Calculated properties

formula & symmetry & system & experimental value & method & result \\
\hline
Zr3Ti2Pt3 & P63/mcm & - & - & DFT (r2SCAN) & net moment 0.0 μB/atom \\
K2LiCu3S4 & C222 & - & - & DFT (r2SCAN) & energy of formation -0.9 eV/atom \\
CsFe2TeSe2 & Cmcm & transition: Néel & - & PBE force theorem, mean field & mean-field Néel temperature by the force theorem 1689 K \\
M'-type GdTaO4 & - & - & GdTaO4 (C2/c): saturation moment per atom = 1.147 μB (powder, saturating magnetisation at 2 K and 9 T) & DFT (PBE) & net moment 0.0 μB/atom \\
ZrPdAuSi2 & I-4m2 & - & - & DFT (PBE) & net moment 0.0 μB/atom \\
Li2BeF4 & P63 & - & - & DFT (r2SCAN) & electronic permittivity by r2SCAN 1.59 \\
CsYS2 & R-3m & - & - & DFT (r2SCAN) & net moment 0.0 μB/atom \\
Na2TeCl6 & R-3 & - & - & hybrid DFT (HSE06) & theoretical least direct gap 3.86 eV \\
Ti2VC2 & Cm & - & - & DFT (r2SCAN) & density 4.95 g/cm³; cohesive energy 6.66 eV/atom; states at Fermi level 0.30 per eV per atom \\
BiSiSe3 & R-3 & - & - & r2SCAN+rVV10 & density 5.74 g/cm³; energy above competing phases -29 meV/atom; cohesive energy 3.57 eV/atom \\
Cs3Co2TaO8 & P-3m1 & - & - & r2SCAN+U & net moment 0.0 μB/atom \\
Rb3CuC4 & I4/mmm & - & - & hybrid DFT (HSE06) & net moment 0.0 μB/atom \\